Calculations on AgCuF6 in P312 with PET-MAD-S 1.6 (machine-learned potential) yield a volume per atom of 12.1 Å^3/atom.
Calculations on Al4SiO8 in C2/m (-1.2% biaxial strain in the (001) plane) with rigid-ion Morse (force field) yield a volume per atom of 9.1 Å^3/atom.
With DFT-LDA, we obtain for CSe2 in Pbcn a calculated min. direct gap of 2.421 eV.
Calculations on C5FeO5 in C2/c (-1% biaxial strain in the (001) plane) with PET-OMat-S+D3(BJ) (machine-learned potential) yield a volume per atom of 15.6 Å^3/atom. Measurements on unstrained C5FeO5 (C2/c) find a volume of 16.01 Å³/atom (diffraction).
Calculations on Ag2HfO6S in Fm-3m (at 2.5 GPa) with HSE yield an electron effective mass m* of 0.34 m_0.
With rev-vdW-DF2, we obtain for Cl6IN in P-42_1m a formation energy per atom of -0.01 eV per atom.
With r²SCAN, we obtain for Ca2AgCuAs2 in P-6m2 a formation energy per atom of -0.88 eV per atom.
Calculations on ordered Cs0.4Na0.2Li0.4Br in P1 (P1 order) with TASK (remark: doubtful) yield an electron effective mass m* of 0.41 m_0.
With MACE-MPA-0 (machine-learned potential), we obtain for Co5Ir3 in Pmm2 a wavenumber of the lowest-lying optical phonon at the Brillouin zone centre (negative if imaginary) of 79.42 cm^-1.
Calculations on Ca2MgS3 in P-3m1 with WC (remark: without LO-TO splitting) yield a highest-frequency Γ mode without LO–TO splitting of 351 cm^-1.
With PET-OMat-S (machine-learned potential), we obtain for Al2FeRh3 in P4/mmm a Voigt–Reuss–Hill shear modulus of 89.70 GPa, a Young's modulus E in the Hill approximation of 231.8 GPa, a C11 of 276.0 GPa, a C12 of 131.8 GPa, a C13 of 147.1 GPa and a C33 of 267.2 GPa.
With r2SCAN-L, we obtain for Rh2ScTe2Yb in P-4m2 (-0.5% biaxial strain in the (001) plane) a volume per atom of 21.7 Å^3/atom.